formula, space group, system, measured, theory, remark, energy of formation [eV per atom]
Fe2CrCSn, P4/mmm, -, -, LAK, doubtful: it includes the strain energy of another functional's geometry, 0.34
Ba2Cu3O5, Immm, -, -, DFT-PBEsol, -, -1.50
Ca3Al3Si2TaO14, P321, -, -, DFT-r2SCAN, -, -3.35
SrCu6F8, R-3, -, -, PET-MAD-S 1.6 (machine-learned potential), -, -1.74
TiNbSb, P4/nmm, -, -, r2SCAN+rVV10, doubtful: it includes the strain energy of another functional's geometry, -0.38
Sc6Ni2Ru3, Immm, -, -, DFT-r2SCAN, -, -0.52
Ag2InAsS4, Aem2, -, -, AM05, doubtful: it includes the strain energy of another functional's geometry, -0.16
Hf3NbC2Si2, P-3m1, P-3m1 order with 17% unlike pairs, -, WC, doubtful: it includes the strain energy of another functional's geometry, -0.80
AgCuBi2O2Se2, P-4m2, -, -, WC, doubtful: it includes the strain energy of another functional's geometry, -0.65
SrBiCuS2Se, Cmcm, -, -, DFT-PBEsol, -, -0.91
Cu2TlSe2, I4/mmm, -, "formation enthalpy -118.6 kJ/mol, or -0.2459 eV/atom (298 K, EMF of cells with a Cu+ solid electrolyte)", PET-OMat-S (machine-learned potential), -, -0.25
AlHf2NbO8, I-4m2, -, -, DFT (LDA), doubtful: it includes the strain energy of another functional's geometry, -3.43
infinite-layer SrCuO2, P4/mmm, -, -, RPA@r2SCAN, -, -1.92
Nb2Al3, Cmcm, -, -, DFT-r2SCAN, -, -0.29
Mg3WAu12, P4/mmm, -, -, DFT-PBEsol, -, -0.13
Sn2GeSiO8, I-4, -, -, DFT-r2SCAN, -, -2.02
NaBe2Zn2P3, R3m, R3m order with 50% unlike pairs, -, DFT-HSE06, -, -0.31
Pd2Ni, P-3m1, -, -, RPA@PBEsol, doubtful: it includes the strain energy of another functional's geometry, -0.01
CuInTe2, R3m, -, CuInTe2 (I-42d): formation enthalpy -107.1 kJ/mol, DFT-HSE06, doubtful: it includes the strain energy of another functional's geometry, -0.37
PtPd2Cu9, P4/mmm, -, -, DFT-r2SCAN, -, -0.12
Ta3W5, R32, -, -, DFT-r2SCAN, -, 0.04
Ag3ReF7, Cm, -, -, TM, doubtful: it includes the strain energy of another functional's geometry, -1.43
NiCuAl4, C2/m, -, -, DFT-HSE06, doubtful: it includes the strain energy of another functional's geometry, -0.21
VZrPtS6, P3m1, -, -, r2SCAN+D3(BJ), doubtful: it includes the strain energy of another functional's geometry, -1.12